Calculated properties

DFT (PBEsol) gives LiGe2 (R-3m) (+3% uniaxial strain along [0001]) a volume per atom of 19.4 Å^3/atom.
PET-OMAD-S (machine-learned potential) gives Hf3Sc2YN6 (C2/m, no. 12) (+3% equibiaxial strain in (010)) a volume per atom of 12.2 Å^3/atom.
Experimentally, C4H6N4O3S2 (P-1) has a volume of 10.81 Å³/atom (100 K, diffraction). r2SCAN+D4 gives C4H6N4O3S2 (P-1, no. 2) a volume per atom of 10.5 Å^3/atom.
mBEEF gives MgTiTe2 (P63/mmc) a volume per atom of 23.6 Å^3/atom.
PET-OMat-S (machine-learned potential) predicts that B3P2As (Pmm2, no. 25) (external pressure of 4 GPa) has a volume per atom of 12.1 Å^3/atom.
PET-OMat-S+D3(BJ) (machine-learned potential) gives ordered Ga0.5Al0.5As (P-4m2, no. 115) a volume per atom of 22.9 Å^3/atom.
Measurements on Ni2P (P-62m) find a volume of 11.17 Å³/atom (diffraction). MACE-MPA-0 (machine-learned potential) gives Ni2P (P42/mnm, no. 136) a volume per atom of 13.7 Å^3/atom.
Experimentally, WO3 (P21/c) has a volume of 13.24 Å³/atom (diffraction). CHGNet 0.3.0 (machine-learned potential) gives WO3 (P-421m, no. 113) a volume per atom of 14.5 Å^3/atom.
In the lab, unstrained Al2Se3 (Cc) shows a volume of 24.63 Å³/atom (diffraction). DFT (PBEsol) gives Al2Se3 (Pna21) (-1.6% uniaxial strain along [100]) a volume per atom of 21.3 Å^3/atom.
DFT (PBEsol) gives In5GaAlSb7 (R3m) a volume per atom of 26.2 Å^3/atom.
HSE06 hybrid DFT gives InScB2O6 (R-3, no. 148) a volume per atom of 10.2 Å^3/atom.
DFT (PBEsol) gives K2Ge2H4ICl (Pm, no. 6) a volume per atom of 22.6 Å^3/atom.
HSE06 hybrid DFT gives NiAgCu5 (R3m) (+1% biaxial strain in the (0001) plane) a volume per atom of 12.8 Å^3/atom.
PET-MAD-S 1.6 (machine-learned potential) gives RhInF6 (R-3, no. 148) a volume per atom of 12.9 Å^3/atom.
Measurements on C5H5NO (P41212) at ambient pressure find a volume of 8.82 Å³/atom (295 K, diffraction). r2SCAN+D3(BJ) gives C5H5NO (P41212, no. 92) (external pressure of 6 GPa) a volume per atom of 7.3 Å^3/atom.
HSE06 hybrid DFT predicts that CdPb4S5 (R-3m, no. 166) has a volume per atom of 25.2 Å^3/atom.
DFT (PBEsol) gives Al2Ni3Cr (Cmmm, no. 65) (parallel spins) a volume per atom of 11.7 Å^3/atom.
DFT-LDA predicts that Pb2BaTe2Se (Immm, no. 71) has a volume per atom of 33.6 Å^3/atom.
MS0 predicts that In2Ni3 (P-3m1, no. 164) has a volume per atom of 15.2 Å^3/atom.
DFT-LDA predicts that NbZrCrN3 (I4mm, no. 107) has a volume per atom of 10.2 Å^3/atom.
MACE-MPA-0+D3(BJ) (machine-learned potential) gives Ba2UZnO6 (Fm-3m) a volume per atom of 15.1 Å^3/atom.
CHGNet 0.3.0 (machine-learned potential) predicts that Ruddlesden–Popper Cr3Sr4O10 (remark: not the ground state) has a volume per atom of 12.5 Å^3/atom.
As measured, FeSi2 (P4/mmm) has a volume of 12.88 Å³/atom (diffraction). DFT-LDA predicts that FeSi2 (P6/mmm, no. 191) has a volume per atom of 12.4 Å^3/atom.
PET-MAD-S 1.6 (machine-learned potential) gives Sn4Cu3Au (C2/m, no. 12) (-1.6% equibiaxial strain in (100)) a volume per atom of 19.4 Å^3/atom.